SrCaZr2O6 [P4/mmm] was studied in PBE, where its lattice parameter a equals 4.155 Å, its c lattice constant equals 8.308 Å, its theoretical density equals 4.703 g/cm^3, its mean nearest-neighbour distance equals 2.243 Å and its minimum pair distance r_min around Zr sites equals 2.058 Å. beryllium chromium oxide (BeCr2O4) [Pnma] was studied in PBE+U, where its lattice parameter a equals 9.985 Å, its lattice constant b equals 5.809 Å and its c lattice constant equals 4.600 Å. Measurements on it find a = 4.555, b = 9.792, c = 5.665 Å (olivine-type orthorhombic, 295 K, Pbnm setting, synchrotron X-ray powder diffraction, on the paper's own axes). GaB7N8 [Imm2] (P = 1 GPa) was studied in r²SCAN+D3(BJ), where its lattice parameter a equals 2.575 Å, its lattice constant b equals 25.93 Å, its c lattice constant equals 4.542 Å, its theoretical density equals 2.820 g/cm^3, its mean nearest-neighbour distance equals 1.475 Å and its minimum first-shell distance around Ga equals 1.643 Å. Within PBE, ordered Zr1.5Ti0.5NbN3 [Pm] (uniaxial strain ∥ [100]: +2%) is found to have a lattice parameter a of 5.607 Å, a lattice constant b of 3.152 Å, a c lattice constant of 7.741 Å, a theoretical density of 7.178 g/cm^3, a mean nearest-neighbour distance of 2.205 Å and a minimum first-shell distance around N of 2.154 Å. CoCu2Al [R3m] was studied in PBE, where its lattice parameter a equals 2.646 Å, its c lattice constant equals 24.49 Å, its theoretical density equals 7.144 g/cm^3 and its mean nearest-neighbour distance equals 2.516 Å. L12 Ni3Fe [Pm-3m] was studied in PBE, where its lattice parameter a equals 3.543 Å, its theoretical density equals 8.660 g/cm^3, its mean nearest-neighbour distance equals 2.505 Å and its minimum pair distance r_min around Ni sites equals 2.505 Å. Experiment gives Ni3Fe (Pm-3m) a = 3.552 Å (ordered Cu3Au type). Fe2SO4 [P21/c] was studied in PBE+U, where its lattice parameter a equals 6.842 Å, its lattice constant b equals 6.634 Å, its c lattice constant equals 10.97 Å and its ∠(a, c) of the conventional cell equals 128.3 degrees. Within PBE, rubidium lanthanum sulfide (RbLaS2) [R-3m] is found to have a lattice parameter a of 4.325 Å, a c lattice constant of 23.05 Å, a theoretical density of 3.850 g/cm^3, a mean nearest-neighbour distance of 3.044 Å, a minimum first-shell distance around La of 2.921 Å and a longest La–X distance (X = first-shell neighbor) of 2.921 Å. Experimentally, it has a = 4.292, c = 22.89 Å (α-NaFeO2 type, X-ray diffraction). In7GaAsSb7 [R3m] (+1.2% uniaxial strain along [0001]) was studied in PBE, where its lattice parameter a equals 4.613 Å, its c lattice constant equals 91.55 Å, its theoretical density equals 5.317 g/cm^3, its mean nearest-neighbour distance equals 2.809 Å, its minimum first-shell distance around Ga equals 2.722 Å and its longest Ga–X distance (X = first-shell neighbor) equals 2.782 Å. intermetallic Co7Ni [Pmm2] ((001) biaxial strain, ε = -0.75%) was studied in r²SCAN, where its lattice parameter a equals 3.971 Å, its lattice constant b equals 4.911 Å, its c lattice constant equals 4.315 Å, its theoretical density equals 9.298 g/cm^3, its mean nearest-neighbour distance equals 2.440 Å and its minimum first-shell distance around Ni equals 2.438 Å. Sb4SSe2Te3 [Cm] (-2% biaxial strain in the (001) plane) was studied in PBE+D3(BJ), where its lattice parameter a equals 19.00 Å, its lattice constant b equals 4.040 Å, its c lattice constant equals 7.247 Å, its theoretical density equals 6.365 g/cm^3, its mean nearest-neighbour distance equals 2.895 Å and its minimum first-shell distance around Se equals 2.803 Å. LuPO4 [P6222] was studied in PBEsol, where its lattice parameter a equals 6.763 Å, its c lattice constant equals 6.191 Å, its theoretical density equals 5.483 g/cm^3, its mean nearest-neighbour distance equals 1.659 Å and its minimum pair distance r_min around Lu sites equals 2.251 Å. In the lab, LuPO4 (I41/amd) shows a density of 6.53 g/cm³. molybdenum rhenium sulfide (Mo3ReS8) [Pmm2] (uniaxial strain ∥ [100]: +0.5%) was studied in PBE+D3(BJ), where its lattice parameter a equals 3.148 Å, its lattice constant b equals 12.02 Å, its c lattice constant equals 5.444 Å, its theoretical density equals 5.887 g/cm^3, its mean nearest-neighbour distance equals 2.392 Å and its minimum first-shell distance around Mo equals 2.399 Å. Within PBEsol, beta-LiAl [Fd-3m] (-2% biaxial strain in the (111) plane) is found to have a lattice parameter a of 6.247 Å, a theoretical density of 1.849 g/cm^3, a mean nearest-neighbour distance of 2.688 Å, a minimum first-shell distance around Al of 2.691 Å, a longest Al–X distance (X = first-shell neighbor) of 2.747 Å and a strain perpendicular to the (111) plane of 0.520 %. As measured, unstrained LiAl (δ, cubic, Fd-3m) has a density of 1.725 g/cm³. As measured, unstrained LiAl (δ, cubic, Fd-3m) has a = 6.37 Å. lead tin selenide (Pb2SnSe3) [I4/mmm] was studied in PBEsol, where its lattice parameter a equals 4.279 Å, its c lattice constant equals 18.16 Å, its theoretical density equals 7.695 g/cm^3, its mean nearest-neighbour distance equals 2.997 Å, its minimum first-shell distance around Sn equals 2.969 Å and its longest Sn–X distance (X = first-shell neighbor) equals 3.025 Å. A sheet of TiSnSe4 was studied in PBEsol, where its lattice parameter a equals 3.577 Å, its lattice constant b equals 6.524 Å, its mean nearest-neighbour distance equals 2.583 Å, its thickness d from the bottommost to the topmost atom equals 3.149 Å, its minimum first-shell distance around Sn equals 2.686 Å and its longest Sn–X distance (X = first-shell neighbor) equals 2.735 Å. Within PBEsol, intermetallic Al2Cu [P-3m1] ((11-20) biaxial strain, ε = +1.5%) is found to have a lattice parameter a of 2.865 Å, a c lattice constant of 6.255 Å, a theoretical density of 4.453 g/cm^3, a mean nearest-neighbour distance of 2.564 Å, a minimum first-shell distance around Cu of 2.564 Å and a longest Cu–X distance (X = first-shell neighbor) of 2.865 Å. When unstrained Al2Cu (khatyrkite, I4/mcm) is measured, the density is 4.42 g/cm³ (calculated from X-ray cell, natural crystal with minor Zn). niobium molybdenum sulfide (NbMo3S8) [Imm2] ((001) biaxial strain, ε = -1%) was studied in PBE+D3(BJ), where its lattice parameter a equals 3.157 Å, its lattice constant b equals 23.59 Å, its c lattice constant equals 5.543 Å, its theoretical density equals 5.127 g/cm^3, its mean nearest-neighbour distance equals 2.403 Å and its minimum first-shell distance around Nb equals 2.427 Å. Within PBE, intermetallic Zr6Mn7Ga8Sn8 [I4/mmm] is found to have a lattice parameter a of 9.105 Å and a c lattice constant of 13.18 Å. Within PBEsol, ordered Sn0.125Si0.375Ge0.5 [Amm2] (uniaxial strain ∥ [010]: -1.2%) is found to have a lattice parameter a of 4.024 Å, a lattice constant b of 7.958 Å, a c lattice constant of 11.44 Å, a theoretical density of 4.473 g/cm^3, a mean nearest-neighbour distance of 2.422 Å and a minimum first-shell distance around Ge of 2.375 Å. Within PBEsol, intermetallic Fe3PtNi8 [Pmmm] ((100) biaxial strain, ε = -3%) is found to have a lattice parameter a of 3.660 Å, a lattice constant b of 3.436 Å, a c lattice constant of 10.27 Å, a theoretical density of 10.71 g/cm^3, a mean nearest-neighbour distance of 2.405 Å and a minimum first-shell distance around Ni of 2.377 Å. bixbyite In2O3 was studied in PBE, where its lattice parameter a equals 10.30 Å, its theoretical density equals 6.758 g/cm^3, its mean nearest-neighbour distance equals 2.169 Å and its minimum pair distance r_min around In sites equals 2.165 Å. Experimentally, it has a = 10.1 Å (cubic, 300 K) and a density of 7.18 g/cm³ (cubic, 298 K). An isolated sheet of ordered In0.5Ga0.5S was studied in PBEsol, where its lattice parameter a equals 3.692 Å, its mean nearest-neighbour distance equals 2.426 Å, its thickness d from the bottommost to the topmost atom equals 4.919 Å, its minimum first-shell distance around S equals 2.370 Å and its longest S–X distance (X = first-shell neighbor) equals 2.482 Å. chromium cobalt phosphide (Cr13CoP6) [P3m1] was studied in PBE, where its lattice parameter a equals 7.220 Å and its c lattice constant equals 5.143 Å.